First-principles data

When Cd6S3Se2Te in P3m1 is calculated with MACE-MPA-0 (machine-learned potential), the K$_0$ is 43 GPa. When Sb$_2$Te$_3$ in R$\bar{3}$m is calculated with PBE+D3(BJ), the lattice parameter a is 4.278 Å, the cell length c is 29.79 Å, the calculated density is 6.610 g/cm3 and the average nearest-neighbor distance ⟨d$_{NN}$⟩ is 3.035 Å. When it is measured, a = 4.256, c = 30.363 Å (rhombohedral tetradymite, 300 K, hexagonal setting, powder XRD) and the density is 6.57 g/cm³.